HSE06@PBE run on GeSi4 [C2/m], (100) surface, 11.3 Å film, hydrogen-capped finished: valence band maximum below the vacuum level = 5.14 eV
DFT-PBE run on BiSbSe2Te, neutral Bi-on-Te antisite (next to 4 Bi and 2 Sb) in a sheet, 20-atom cell finished: valence band maximum below the vacuum level = 5.16 eV
DFT-PBE run on GaIn2AsSb2(11-20) surface [No. 156], slab thickness = 4.4 Å finished: valence band maximum below the vacuum level = 4.91 eV
PBE+D3(BJ) run on Sn3TiSe8 [No. 10], 2D slab, 2 monolayers finished: valence band maximum below the vacuum level = 5.94 eV
DFT (LDA) run on PtSSe [No. 11], 2D slab, 2 monolayers finished: valence band maximum below the vacuum level = 5.57 eV
DFT-PBE run on R-Nb2O5(110) surface [No. 12], slab thickness = 3.7 Å finished: valence band maximum below the vacuum level = 6.51 eV [expt.: Nb2O5 (phase not stated): ionisation energy 7.79 eV]
HSEsol run on rutile (TiO2), (001) surface plane, slab thickness = 7.4 Å finished: valence band maximum below the vacuum level = 6.72 eV [expt.: ionisation energy 7.57 eV (single crystal, (001) face, UPS work function plus XPS valence-band edge)]
HSE06@PBE run on AlLiO2(001) surface [No. 92], slab thickness = 4.7 Å finished: valence band maximum below the vacuum level = 7.36 eV
LAK run on rhombohedral Al4C3(11-20) surface, slab thickness = 8.3 Å finished: valence band maximum below the vacuum level = 4.89 eV
HSE06@PBE run on HgCd2S2Se(11-20) surface [No. 156], slab thickness = 6.4 Å finished: valence band maximum below the vacuum level = 6.34 eV
LAK run on KSbO2 [C2/c], (001) surface, 6.9 Å film finished: valence band maximum below the vacuum level = 4.64 eV
LAK run on Cd4BeSe2Te3(010) surface [No. 8], slab thickness = 6.5 Å finished: valence band maximum below the vacuum level = 5.72 eV
DFT-PBEsol run on AlGa3N4(11-20) surface [No. 156], slab thickness = 4.7 Å finished: valence band maximum below the vacuum level = 5.58 eV
PBE+D3(BJ) run on AlN(10-10) surface, slab thickness = 21.4 Å finished: valence band maximum below the vacuum level = 5.59 eV [expt.: AlN (P63mc): ionisation energy 9.5 eV (air-exposed epitaxial film, unchanged after sputter and anneal, synchrotron ARUPS)]
DFT-PBE run on MgGeO3 [C2/m], (100) surface, 6.2 Å film finished: valence band maximum below the vacuum level = 7.87 eV
DFT (LDA) run on In3GaSb4 [Cm], (010) surface, 4.6 Å film finished: valence band maximum below the vacuum level = 5.01 eV
r2SCAN+rVV10 run on PbSO3(010) surface [No. 11], slab thickness = 8.0 Å finished: valence band maximum below the vacuum level = 6.19 eV
DFT-PBE run on Y2Sc3N5(110) surface [No. 139], slab thickness = 9.4 Å finished: valence band maximum below the vacuum level = 3.23 eV
DFT-PBEsol run on CuAgCl2(11-20) surface [No. 156], slab thickness = 5.9 Å finished: valence band maximum below the vacuum level = 5.64 eV
DFT-r2SCAN run on NbYO4(010) surface [No. 44], slab thickness = 6.6 Å finished: valence band maximum below the vacuum level = 6.96 eV
DFT-PBE run on GeSi3(11-20) surface [No. 160], d_slab = 7.8 Å, hydrogen termination finished: valence band maximum below the vacuum level = 4.70 eV
DFT-PBEsol run on chalcopyrite NaPN2 [I-42d], (110) surface, 10.5 Å film finished: valence band maximum below the vacuum level = 5.22 eV
DFT-HSE06 run on Ga3InAsPSb2(010) surface [No. 8], slab thickness = 10.5 Å finished: valence band maximum below the vacuum level = 5.16 eV
DFT (LDA) run on rhombohedral Sb2Se3 [R-3m], sheet, 3 layers finished: valence band maximum below the vacuum level = 5.14 eV [expt.: Sb2Se3 (orthorhombic, Pbnm setting, Pnma): ionisation energy 5.13 eV ((100) face, XPS valence band edge and secondary electron cut-off)]